| Compound | Space group | observed | Theory | ΔVZP/V_static [% of volume] | 300 K volume [A^3/atom] | Density at 300 K [g/cm^3] | B_static [GPa] | Inverse compressibility at 0 K [GPa] | Inverse compressibility at 300 K [GPa] |
|---|---|---|---|---|---|---|---|---|---|
| tetragonal CaMnGe | No. 129 | volume = 21.68 Å³/atom (diffraction) | r2SCAN | 0.53 | 21.66 | 4.28 | 56 | 55 | 54 |
| FeB-type MnB | - | volume = 8.58 Å³/atom (diffraction), density = 6.2 g/cm³ (288 K) | r2SCAN | 0.90 | 8.42 | 6.48 | 261 | 251 | 248 |
| Mn5Si3-type Y5Si3 | - | density = 4.46 g/cm³ (Mn5Si3 type) | r2SCAN | 0.37 | 24.99 | 4.39 | 74 | 73 | 72 |